DFT results

Pd1 Rh3 Y4 in P4/mmm | DFT-r2SCAN | lattice constant a: 4.845 Å | c-axis lattice parameter: 6.913 Å
PdNi3In6 in P3m1 | DFT-r2SCAN | lattice constant a: 4.426 Å | c-axis lattice parameter: 10.73 Å | theoretical density: 8.860 g/cm3 | ⟨dNN⟩: 2.639 Å | smallest interatomic separation: 2.587 Å
Mg4 Zn3 in P6/mmm, indium on the magnesium site (In_Mg) (14-fold site), 1 in every 24 substituted | DFT-r2SCAN | lattice constant a: 5.146 Å | c-axis lattice parameter: 5.595 Å | mean dopant–neighbour distance over the 14 closest atoms: 3.098 Å | relative change in volume per atom: 0.395 %
Al1 Ga1 N3 Y1 in Imm2 | DFT-PBEsol | lattice constant a: 3.334 Å | b: 3.328 Å | c-axis lattice parameter: 14.03 Å | theoretical density: 4.855 g/cm3 | ⟨dNN⟩: 1.995 Å | average nearest-neighbor distance around Y (CN = 4): 2.203 Å
Cu1 Mo2 Ru1 in P4mm, lead on the molybdenum site (Pb_Mo) (next to 2 Cu, 8 Mo and 4 Ru), 1 in every 16 substituted | DFT-PBEsol | lattice constant a: 3.170 Å | c-axis lattice parameter: 5.639 Å | mean dopant–neighbour distance over the 14 closest atoms: 2.917 Å | relative change in volume per atom: 1.463 %
Cu1 Sc2 Se1 in P2_1/m, sulfur on the selenium site (S_Se), 1 in every 8 substituted | DFT-r2SCAN | lattice constant a: 3.715 Å | b: 3.844 Å | c-axis lattice parameter: 10.77 Å | mean dopant–neighbour distance over the 6 closest atoms: 2.638 Å | relative change in volume per atom: -0.904 %
Au6 Ca1 Si2 in P4/mmm, copper on the gold site (Cu_Au) (14-fold site), 1 in every 24 substituted | DFT-r2SCAN | lattice constant a: 4.432 Å | c-axis lattice parameter: 8.342 Å | mean dopant–neighbour distance over the 14 closest atoms: 2.952 Å | relative change in volume per atom: -0.628 %
C1 N3 Ta2 V2 in P3m1 | DFT-r2SCAN | lattice constant a: 3.142 Å | c-axis lattice parameter: 11.27 Å | theoretical density: 8.926 g/cm3 | ⟨dNN⟩: 1.926 Å | smallest interatomic separation: 1.825 Å
monoclinic BaIrO3 in C2/m | DFT-PBEsol | lattice constant a: 9.924 Å | b: 5.691 Å | c-axis lattice parameter: 15.16 Å | conventional unit cell angle β: 104.1 deg [observed: a = 10.018, b = 5.752, c = 15.187 Å (single crystal, 295 K, single-crystal XRD, on the paper's own axes)]
wurtzite CdSe, vanadium on the cadmium site, 1 in every 18 substituted | DFT-r2SCAN | lattice constant a: 4.337 Å | c-axis lattice parameter: 7.051 Å | relative change in volume per atom: -0.530 %
C2 Ti3 Zn1 in P6_3/mmc, hafnium on the titanium site (Hf_Ti) (3-fold site), 1 in every 24 substituted | DFT-r2SCAN | lattice constant a: 3.074 Å | c-axis lattice parameter: 18.56 Å | mean dopant–neighbour distance over the 3 closest atoms: 2.191 Å | relative change in volume per atom: 0.790 %
Ag1 Au1 Pd1 Sc1 in I-4m2 | DFT-r2SCAN | lattice constant a: 4.066 Å | c-axis lattice parameter: 8.223 Å | theoretical density: 11.15 g/cm3 | ⟨dNN⟩: 2.875 Å | smallest interatomic separation: 2.875 Å
Ag2TeI6, Bi substituting for Te in a sheet, 1 in 4 | DFT-r2SCAN | lattice constant a: 7.458 Å | separation of the outermost nuclei along the surface normal: 3.574 Å | mean dopant–neighbour distance over the 6 closest atoms: 3.087 Å | per-atom area change ΔA/A0: -0.461 %
Ba1 Ga2 Ge2 in P-3m1, copper on the germanium site (Cu_Ge), Cu doping level: 16.7% | DFT-r2SCAN | lattice constant a: 4.336 Å | c-axis lattice parameter: 7.619 Å | mean dopant–neighbour distance over the 4 closest atoms: 2.465 Å | relative change in volume per atom: -0.075 %
Mo2 S1 Te7 V2 in P3m1, chromium on the vanadium site (Cr_V) (6-fold site), 1 in every 6 substituted | rVV10 | lattice constant a: 3.569 Å | c-axis lattice parameter: 27.61 Å | mean dopant–neighbour distance over the 6 closest atoms: 2.704 Å | relative change in volume per atom: -0.442 %
Fe3PtPdNi11 in Pmm2, Ru substituting for Fe (site 1 of 3), 1 in 6 | DFT-r2SCAN | lattice constant a: 3.588 Å | b: 7.147 Å | c-axis lattice parameter: 7.190 Å | mean dopant–neighbour distance over the 12 closest atoms: 2.565 Å | relative change in volume per atom: 0.830 %
Al3 As6 Ga1 In2 in P31m, thallium on the aluminum site (Tl_Al), 1 in every 9 substituted | DFT-r2SCAN | lattice constant a: 7.143 Å | c-axis lattice parameter: 6.778 Å | mean dopant–neighbour distance over the 4 closest atoms: 2.681 Å | relative change in volume per atom: 1.542 %
Ag4 Al3 Sr2 Zn1 in P-4m2, thallium on the aluminum site (Tl_Al) (4-fold site), 1 in every 12 substituted | DFT-r2SCAN | lattice constant a: 4.581 Å | c-axis lattice parameter: 10.62 Å | mean dopant–neighbour distance over the 4 closest atoms: 2.826 Å | relative change in volume per atom: 1.261 %
Mo1 Nb16 Rh15 in I4/mmm | DFT-PBEsol | lattice constant a: 8.087 Å | c-axis lattice parameter: 15.12 Å
Hf2Zr2S7Te in Pm | r²SCAN+D3(BJ) | lattice constant a: 6.387 Å | b: 3.679 Å | c-axis lattice parameter: 12.16 Å
Cd1 O4 Sn1 Zn1 in Pmma | DFT-r2SCAN | lattice constant a: 6.186 Å | b: 3.262 Å | c-axis lattice parameter: 8.966 Å
Cd2 Hg1 S4 Zn1 in Pm, copper on the mercury site (Cu_Hg), 1 in every 4 substituted | DFT-r2SCAN | lattice constant a: 6.633 Å | b: 3.993 Å | c-axis lattice parameter: 7.060 Å | mean dopant–neighbour distance over the 4 closest atoms: 2.311 Å | relative change in volume per atom: -2.418 %
Al2O3 in P21/c, P substituting for O (site 1 of 3), 4.17% P | DFT-r2SCAN | lattice constant a: 3.162 Å | b: 12.44 Å | c-axis lattice parameter: 5.250 Å | mean dopant–neighbour distance over the 3 closest atoms: 2.385 Å | relative change in volume per atom: 4.125 %
Al1 Gd3 O1 in C222, cobalt on the aluminum site (Co_Al), 1 in every 6 substituted | DFT-PBEsol | lattice constant a: 6.676 Å | b: 6.671 Å | c-axis lattice parameter: 4.712 Å | mean dopant–neighbour distance over the 12 closest atoms: 3.290 Å | relative change in volume per atom: -0.608 %